Computed values

With PBE+D3(BJ), we obtain for orthorhombic Cd3Pb5O8 (Imm2) a calculated E_g^dir of 1.418 eV.
Calculations on LuNbO4 (P2/c) with DFT (r2SCAN) yield a calculated E_g^dir of 4.076 eV.
Calculations on trigonal ordered W0.5Mo0.5S1.5Te0.5 (P3m1) (+1.6% biaxial strain in the (0001) plane) with HSE06@PBE yield a calculated E_g^dir of 1.757 eV.
With HSE06@PBE, we obtain for trigonal InAl2Sb3 (P3m1) (-0.5% uniaxial strain along [0001]) a calculated E_g^dir of 1.411 eV.
With r2SCAN+D4, we obtain for trigonal ordered In0.75Ga0.25Se0.75S0.25 (P3m1) (-4.5% biaxial strain in the (0001) plane, other dimensions held) a calculated E_g^dir of 1.616 eV.
Calculations on tetragonal PtS (P42/m) with hybrid DFT (HSE06) yield a calculated E_g^dir of 1.288 eV. As measured, PtS (P42/mmc) has a band gap of 1.4 eV (powder, diffuse reflectance).
Calculations on willemite-II Si3N4 (I-43d) (+1% biaxial strain in the (001) plane) with DFT (PBEsol) yield a calculated E_g^dir of 4.085 eV. As measured, unstrained Si3N4 (cubic spinel, Fd-3m) has a band gap of 4.8 eV (powder, soft X-ray absorption and emission spectroscopy).
With hybrid DFT (HSE06), we obtain for monoclinic ordered PbS0.375Se0.625 (Pm) (-0.8% biaxial strain in the (001) plane) a calculated E_g^dir of 0.733 eV.
With r2SCAN+rVV10, we obtain for cubic Mg4ZrN4 (P-43m) a calculated E_g^dir of 3.466 eV.
With GW (G₀W₀@PBE), we obtain for cinnabar HgTe (+2.25% biaxial strain in the (0001) plane, other dimensions held) a calculated E_g^dir of 0.887 eV. Experimentally, unstrained HgTe (F-43m) has a band gap of 0.0 eV (300 K).
Calculations on monoclinic ordered Si1.5Ge1.5N4 (Pm) (+3% shear strain between [100] and [010]) with HSE06@PBE yield a calculated E_g^dir of 4.652 eV.
With HSE06@PBE, we obtain for monoclinic GaAlSe3 (C2/m) (at 2 GPa) a calculated E_g^dir of 1.095 eV.
Calculations on a nanosheet of Sc2BiSbSe4Te2 (-2% biaxial strain in its plane) with hybrid DFT (HSE06) yield a calculated E_g^dir of 1.825 eV.
With DFT (PBEsol), we obtain for tetragonal CaMgF4 (P4/mmm) a calculated E_g^dir of 6.320 eV.
Calculations on tetragonal La2CdO4 (I4/mmm) (at 4 GPa) with DFT (PBEsol) (remark: doubtful: the gap is so narrow that the bands may be crossed or inverted) yield a calculated E_g^dir of 0.766 eV.
Calculations on SnGeS2 (Pmn21) (on the lattice of SnGeSe2) with DFT-LDA yield a calculated E_g^dir of 1.165 eV.
With HSEsol, we obtain for cubic Na3AlF6 (Fm-3m) a calculated E_g^dir of 8.303 eV.
Calculations on CsCl-type TlBr (Pm-3m) with B3PW91 yield a calculated E_g^dir of 3.072 eV. Experiment gives it a smallest direct gap of 3.02 eV (CsCl structure, 4.2 K, X6+ to X6-).
Calculations on cubic Sr2HfGeO6 (Fm-3m) (on the lattice of Sr2HfSnO6) with HSE06@PBE yield a calculated E_g^dir of 4.987 eV.
Calculations on perovskite CdSnO3 (+2.25% uniaxial strain along [010]) with mBJ yield a calculated E_g^dir of 2.684 eV. Experiment gives unstrained CdSnO3 (Pnma) an optical gap of 3.0 eV (at an unstated temperature).
Calculations on trigonal Ge2SbScTe5 (P3m1) with DFT (r2SCAN) yield a calculated E_g^dir of 0.346 eV.
Calculations on hexagonal ordered Cs0.5Rb0.5MgCl3 (P-6m2) (-3% biaxial strain in the (0001) plane, other dimensions held) with DFT (PBE) yield a calculated E_g^dir of 5.161 eV.
Calculations on HgF2 (Fm-3m) (on the lattice of CdF2) with GW (G₀W₀@PBE) yield a calculated E_g^dir of 2.734 eV.
With DFT (r2SCAN), we obtain for tetragonal HfO2 (-0.75% biaxial strain in the (001) plane) a calculated E_g^dir of 4.924 eV. As measured, unstrained HfO2 (monoclinic, P21/c) has a smallest direct gap of 5.61 eV (powder, 300 K, diffuse reflectance).
With DFT (PBE), we obtain for trigonal YBiAl2O6 (P-3m1) (on the lattice of LaBiAl2O6) a calculated E_g^dir of 2.298 eV.
Calculations on orthorhombic Cs2CuNbSe4 (Fddd) (+4.5% uniaxial strain along [001]) with GLLB-SC yield a calculated E_g^dir of 3.162 eV.
With DFT (PBEsol), we obtain for cubic perovskite NaNbO3 a calculated E_g^dir of 2.370 eV. In the lab, NaNbO3 (Pbcm) shows a smallest direct gap of 4.45 eV (295 K, spectroscopic ellipsometry).
Calculations on BaTiO3 (Amm2) (-0.8% biaxial strain in the (001) plane) with DFT (PBEsol) yield a calculated E_g^dir of 2.313 eV. When unstrained BaTiO3 (P4mm) is measured, the smallest direct gap is 3.05 eV (298 K, optical absorption).
With HSE06@PBE, we obtain for rhombohedral LiPO3 (R-3c) a calculated E_g^dir of 6.249 eV.
With HSE06@PBE, we obtain for zinc-blende CdS (F-43m) (+2% uniaxial strain along [001], other dimensions held) a calculated E_g^dir of 1.954 eV. In the lab, unstrained CdS (zincblende, F-43m) shows a band gap of 2.4 eV (300 K, direct).
Calculations on a nanosheet of MoO3 with HSE06@PBE yield a calculated E_g^dir of 4.434 eV.
With DFT-LDA, we obtain for cubic InF3 (Fm-3m) a calculated E_g^dir of 1.407 eV. Experiment gives InF3 (R-3c) a band gap of 8.2 eV.